{"compound": "terbium niobate(010) surface", "space_group": "C2/c", "system": "11.0 Å thick film", "method": "DFT (PBEsol)", "remark": "doubtful: the run may have ended in a false, metastable or unconverged electronic or spin state", "surface energy σ [J/m2]": 1.3}
{"compound": "Al5Y4La", "space_group": "P4/mmm", "method": "r2SCAN+SOC", "remark": "doubtful: it includes the strain energy of another functional's geometry", "formation energy per atom [eV per atom]": -0.4}
{"compound": "Al2NP(110) surface", "space_group": "Pmc2_1", "system": "12.0 Å thick film", "method": "HSE06 hybrid DFT", "ionization potential [eV]": 5.8}
{"compound": "Zn4FeZr", "space_group": "F-43m", "system": "chromium at the iron position (CrFe), 1 in every 4 substituted", "method": "optPBE-vdW", "remark": "doubtful", "substitution energy [eV]": 0.1}
{"compound": "Bi2Ba2S5", "space_group": "C2/m", "method": "GLLB-SC", "calculated Eg^dir [eV]": 2.741}
{"compound": "Mo5V3N8", "space_group": "P-6m2", "method": "DFT (PBEsol)", "B0 [GPa]": 370}
{"compound": "Al2Ca3Si2", "space_group": "Immm", "method": "r2SCAN+rVV10", "volume [Å³/atom]": 24, "experiment": "volume = 23.85 Å³/atom (diffraction)"}
{"compound": "AlMg5Ca6", "space_group": "C2/m", "system": "zinc at the magnesium position (ZnMg) (site 1 of 3), 1 in every 10 substituted", "method": "HISS", "electronic DOS in a window of about ±0.4 eV centered on the Fermi energy [states/eV per atom]": 0.545}